H6 La1 Rh1 (R-3m, no. 166) by DFT-PBEsol -> formation energy per atom -0.52 eV atom⁻¹
As2 Sc4 Se3 (C2/m, no. 12), +1.5% axial strain in the [010] direction by MS2 -> calculated energy band gap 0.41 eV
O2 Pd1 Tl2 (Immm, no. 71) by DFT (LDA) (remark: without LO-TO splitting) -> highest Γ-point phonon frequency 480 cm^-1
As1 I1 Sr2 (R-3m, no. 166) by DFT-HSE06 -> calculated smallest direct gap 2.362 eV, directionally averaged hole effective mass (harmonic mean) 0.659 m_0, polycrystalline shear modulus in the Voigt-Reuss-Hill approximation 17.22 GPa, Hill Young's modulus E_H 42.79 GPa, c11 57.81 GPa, c12 16.18 GPa
2H-SiC (P63mc), started as wurtzite by DFT-HSE06 (remark: doubtful: it includes the strain energy of another functional's geometry) -> formation energy per atom -0.31 eV atom⁻¹ [experiment: SiC (β, cubic, F-43m): formation enthalpy -65.3 kJ/mol (298 K)]
Hg1 Ir3 V2 (P4/mmm, no. 123) by PET-OMAD-S (machine-learned potential) -> formation energy per atom -0.26 eV atom⁻¹
Pt1 Si4 Ti2 Zr1 (Pm, no. 6), biaxial ε_∥ = +0.8%, (001) plane by optPBE-vdW -> calculated energy band gap 0.00 eV
As1 F5 Fr2 O1 (I4mm, no. 107) by HISS (remark: doubtful) -> directionally averaged hole effective mass (harmonic mean) 2.646 m_0
rock-salt InP by r2SCAN+rVV10 -> volume per atom 20.5 Å^3/atom [experiment: InP (F-43m): volume 25.41 Å³/atom (diffraction)]
Ga6 K1 (Pm-3m, no. 221) by PET-OMAD-S (machine-learned potential) -> polycrystalline shear modulus in the Voigt-Reuss-Hill approximation 9.81 GPa, Hill Young's modulus E_H 27.03 GPa, c11 82.66 GPa, c12 13.87 GPa, c44 2.68 GPa, ν_VRH 0.378
K1 O7 V2 Y1 (P4/mmm, no. 123) by PBE+U -> net magnetization 0.00 Bohr magnetons per atom
Cs3NaSe4 (Immm), on the lattice of Cs3NaTe4 by B1WC -> calculated energy band gap 1.70 eV
ordered ScSe0.2S0.8 (Immm, no. 71), uniaxial strain ∥ [100]: -1.5%, transverse dimensions constant by HSEsol -> calculated energy band gap 0.00 eV
Ge1 S1 (Imma, no. 74), P = 1.5 GPa by vdW-DF-cx -> density of states within about 0.2 eV of the Fermi energy 0.078 states/eV per atom
Al6 Mo1 O12 (R-3, no. 148) by MS1 -> formation energy per atom -2.78 eV atom⁻¹
CoPtIr2Ge2Si6 (Pm), -3% biaxial strain in the (001) plane by DFT-HSE06 -> calculated energy band gap 0.00 eV